Simulation summary

Formula & Symmetry & System & experimental value & Theory & Remark & Result \\
\hline
HfWN2 & C2/m & - & - & PET-OMAD-S (machine-learned potential) & - & bulk elastic modulus 294 GPa \\
Ir$_2$Ni$_2$SiGe$_3$ & Pm, No. 6 & biaxial ε$_∥$ = +1%, (001) plane & - & GGA-PBEsol & - & a-axis lattice constant 5.474 Å; b 3.498 Å; lattice constant c 5.891 Å; volumetric mass density 11.01 g cm⁻³; avg. NN distance r$_{NN}$ 2.374 Å; shortest Ge–neighbor distance in the first coordination shell 2.366 Å \\
hexagonal La$_2$O$_3$ & P-3m1, No. 164 & biaxial ε$_∥$ = -1.5%, (11-20) plane & unstrained La2O3 (P-3m1): highest zone-centre phonon = 408 cm⁻¹ (single crystal, Raman spectroscopy) & GGA-PBEsol & without LO-TO splitting & highest-frequency Γ mode without LO–TO splitting 445 1/cm \\
MnFe$_2$Ni$_3$ & Pmmm, No. 47 & - & - & GGA-PBEsol & - & net magnetic moment μ 1.3 μB/atom \\
TiNbGa$_2$ & Pmmm, No. 47 & -2.25% (001) biaxial strain, out-of-plane dimension fixed & - & SCAN & - & density of electronic states g(E) within roughly 0.2 eV on either side of the Fermi level 0.407 states/eV per atom; ⟨v$_F$⟩ 5.493 10⁵ m/s; strain-induced change in total energy 17.87 meV per atom; half-trace of the in-plane stress tensor (compression negative) -8.973 GPa \\
PtS$_2$ & P-3m1, No. 164 & biaxial ε$_∥$ = +0.8%, (0001) plane & unstrained PtS2 (CdI2 type (C6), P-3m1): a = 3.54, c = 5.02 Å; unstrained PtS2 (hexagonal, P-3m1): density = 7.66 g/cm³ (powder) & PBE+D3(BJ) & - & a-axis lattice constant 3.613 Å; lattice constant c 4.603 Å; volumetric mass density 8.274 g cm⁻³; avg. NN distance r$_{NN}$ 2.401 Å; shortest Pt–neighbor distance in the first coordination shell 2.401 Å; maximum first-shell bond length around platinum 2.401 Å \\
CuGaO$_4$Si & Cc & +0.5% biaxial strain in the (001) plane & - & r2SCAN+D4 & - & electron effective mass 1.05 m_0 \\
ReS4V & - & 2D form & - & PBE+SOC & - & theoretical minimum direct band gap 1.214 eV \\
Pb$_7$GeO$_8$ & Cm, No. 8 & - & - & r²SCAN & doubtful: it includes the strain energy of another functional's geometry & ΔE$_f$ -1.2 eV atom⁻¹ \\
GdIrGe & Pnma, No. 62 & - & - & PBE+U & - & average volume per atom 19 Å3/atom \\
Co3Pd & Imm2 & -3.6% biaxial strain in the (010) plane, other dimensions held & - & GGA-PBEsol & - & density of electronic states g(E) within roughly 0.2 eV on either side of the Fermi level 0.842 states/eV per atom; ⟨v$_F$⟩ 3.474 10⁵ m/s; electron spin polarization in an energy window around E$_F$ -67.73 %; largest on-site spin moment 1.678 μ_B; strain-induced change in total energy 58.76 meV per atom; half-trace of the in-plane stress tensor (compression negative) -24.95 GPa \\
GeSe & - & sheet & - & HSE06@PBE & - & EA 3.1 eV \\